Computed values

With DFT-HSE06, we obtain for rhombohedral Bi2Se3 (space group R-3m) a calculated direct gap E_g,dir of 0.577 eV. In the lab, it shows a band gap of 0.3 eV (298 K).

With DFT (LDA), we obtain for β-silicon nitride (space group #176) a calculated direct gap E_g,dir of 4.377 eV. Experiment gives Si3N4 (c (cubic), Fd-3m) a band gap of 4.8 eV.

With HSE06+D3(BJ), we obtain for a 2D slab of BiSbBr6 (space group #5) (2 layers) a calculated direct gap E_g,dir of 3.176 eV.

With HSE06@PBE, we obtain for chalcopyrite silver gallium sulfide(110) surface (7.9 Å film) a calculated direct gap E_g,dir of 2.874 eV. When bulk AgGaS2 (I-42d) is measured, the band gap is 2.62 eV (298 K).

With HSE06@PBE, we obtain for zinc-blende gallium nitride(110) surface (space group #216) (6.4 Å film) a calculated direct gap E_g,dir of 2.738 eV. In experiments on bulk GaN (zincblende, F-43m), the band gap is 3.3 eV (direct).

With HSE06@PBE, we obtain for a (111) slab of Si (silicon) (9.4 Å film, hydrogen-capped) a calculated direct gap E_g,dir of 2.550 eV. When bulk Si (Fd-3m) is measured, the smallest direct gap is 3.4 eV (300 K).

With GLLB-SC, we obtain for the (110) surface of Ga2PAs (space group Pmc21) (3.4 Å film) a calculated direct gap E_g,dir of 3.353 eV. Measurements on GaP0.5As0.5 (alloy, F-43m) find a smallest direct gap of 2.04 eV (polycrystal, 1e+17 carriers per cm³, 300 K, electroreflectance).

Calculations on a (11-20) slab of magnesium zinc oxide MgZnO2 (space group #160) (9.8 Å film) with DFT-r2SCAN yield a calculated direct gap E_g,dir of 2.413 eV. When MgZnO2 (alloy, P63mc) is measured, the band gap is 4.5 eV (film).

Calculations on zinc-blende tin carbide(110) surface (5.3 Å film, hydrogen-capped) with HSE06@PBE yield a calculated direct gap E_g,dir of 3.328 eV.

With rSCAN, we obtain for a 2D slab of Ge2BiSb3Te8 (space group #6) (1 layer) a calculated direct gap E_g,dir of 0.682 eV.

Calculations on α-quartz SiO2 (space group P3221) with DFT-HSE06 yield a calculated direct gap E_g,dir of 7.727 eV. Experiment gives SiO2 (P42/mnm) an optical gap of 8.75 eV (single crystal, 290 K, optical absorption threshold).

Calculations on rock-salt thallium iodide(001) surface (3.6 Å film) with DFT-HSE06 yield a calculated direct gap E_g,dir of 3.521 eV. Experimentally, bulk TlI (Cmcm) has a band gap of 2.8 eV.